Task: estimate the r2SCAN result for a free-standing 2D crystal of WSTe.
Answer: theoretical band gap E<sub>g</sub> 1.31 eV

Q: What does PBEsol give for Ti<sub>2</sub>NiSi<sub>3</sub> (C222) (remark: doubtful: it includes the strain energy of another functional's geometry)?
A: The E<sub>f</sub> is -0.49 eV per atom.

Q: What does GLLB-SC give for ordered In<sub>0.5</sub>Ga<sub>1.5</sub>O<sub>3</sub> (Cm)?
A: The theoretical lowest direct band-gap energy E<sub>dir</sub> is 3.797 eV.
Experimentally, In0.5Ga1.5O3 (alloy, monoclinic beta-Ga2O3 type (dominant), C2/m) has a band gap of 4.55 eV (film).

Task: estimate the PBE result for CsNaH2O2 (Pm) (remark: doubtful: it includes the strain energy of another functional's geometry).
Answer: E<sub>f</sub> -1.24 eV per atom

Q: What does PBE give for NiHfTa<sub>2</sub>O<sub>8</sub> (P2)?
A: The theoretical band gap E<sub>g</sub> is 1.29 eV.

Task: estimate the PBE+D3(BJ) result for Al4P3As (R3m) (+4.5% shear strain between [0001] and [11-20]).
Answer: harmonic mean of the directional hole effective masses 0.345 m_0, elastic strain energy 5.416 meV atom⁻¹ and shear stress 1.845 GPa

Q: What does PET-OMat-S (machine-learned potential) give for BaCeNCl<sub>3</sub> (Ima2) ((001) in-plane biaxial strain of +3.6%)?
A: The elastic strain energy is 9.740 meV atom⁻¹ and the average in-plane stress (σ<sub>xx</sub> + σ<sub>yy</sub>)/2 (tensile > 0) is 1.285 GPa.

Q: What does PET-OMAD-S+D3(BJ) (machine-learned potential) give for Cd2SbNbAs4 (Pmm2)?
A: The V/N is 26.5 Å3/atom.